Computed values

Calculations on antiperovskite Y$_3$SnC with r2SCAN+rVV10 yield a ΔE$_f$ of -0.8 eV atom⁻¹. With r2SCAN, we obtain for Ba$_2$TeO$_5$ (space group No. 62) (without spin polarization) a density of 6.45 g/cc and a cohesion energy of 4.88 eV atom⁻¹. With PBEsol, we obtain for the Pt–ZnS–GaP(110) heterostructure with 2 atomic planes of ZnS a log10 of the density of states at midgap of 13.36 per eV and cm², an interface separation work (W$_{sep}$) of 1.06 J m-2 and an index of interface behaviour S of 0.23. With VASP (PBE, full mesh), we obtain for a Si layer (8 µm, 2×10^14 cm^-3 doping) with Se–Ga defect pairs a first defect level above the valence band maximum of 0.792 eV, a conduction band edge minus last level energy of 0.363 eV and a log10 of the dark current per unit area of -17.9 A/cm². With PBE with spin-orbit coupling, by independent particles and with the shift to HSE06's gap, at 589 nm, we obtain for the mercury uranium oxide HgU$_2$O$_7$ (space group No. 12) (gap: HSE06, wavelength: 589, thickness: 500) a real part of the refractive index at 589 nm including spin-orbit effects (provided the direct gap exceeds the photon energy) of 2.89 and a SOC-included birefringence at 589 nm (if the photon energy is less than the direct gap) of 0.199. Calculations on the lithium zinc aluminum selenide LiZn$_2$AlSe$_4$ (space group No. 82) with r2SCAN yield a V/N of 23 Å^3/atom. Calculations on the strontium osmium hydride Sr$_2$OsH$_6$ (space group No. 225) with r2SCAN yield a V/N of 12 Å^3/atom. Calculations on the copper platinum oxide CuPt$_7$O$_{16}$ (space group No. 2) with r2SCAN yield a largest site-resolved magnetic moment of 0.85 μ_B, a μ$_{0M}$ of 0.13 T, an absolute value of the spin polarization at E$_F$ of 58 % and an energetic preference for ferromagnetism over the lowest-lying alternative ordering of 26 meV per magnetic atom. With r2SCAN, we obtain for CIPS (CuInP2S6) (space group Cc) a density of 3.26 g/cc, an energy above the lowest-energy combination of other phases of 0 meV atom⁻¹ and a cohesion energy of 3.53 eV atom⁻¹. Calculations on Pa3Ta (space group Pm-3m) with PBE yield a V/N of 24 Å^3/atom. Calculations on the (0001) surface plane of mercury niobium sulfide HgNbS$_2$ (space group No. 187) with PBE yield a surface energy per unit area of 0.1 J m-2. Calculations on Mn3Ni4Sb3 (space group I-4m2) with r2SCAN yield a net magnetization of 1.2 Bohr magnetons per atom. Calculations on ScVO4 (space group Cmcm) with HSE06 yield a calculated minimum direct energy gap of 4.64 eV. Experiment gives ScVO4 (I41/amd) an optical gap of 3.49 eV (77 K, lowest band of the luminescence excitation spectrum). Calculations on SrPbTeO6 (space group P312) with r2SCAN+rVV10 yield a density of 6.36 g/cc, an energy above the lowest-energy combination of other phases of -13 meV atom⁻¹ and a cohesion energy of 4.44 eV atom⁻¹. Calculations on the bismuth indium oxide Bi$_3$InO$_6$ (space group No. 206) with r2SCAN yield a density of 8.55 g/cc, an energy above the lowest-energy combination of other phases of 108 meV atom⁻¹ and a cohesion energy of 3.95 eV atom⁻¹. With PBE, we obtain for the (001) surface plane of osmium aluminum boride Os$_2$AlB$_2$ (space group No. 139) an electron work function of 4.2 eV.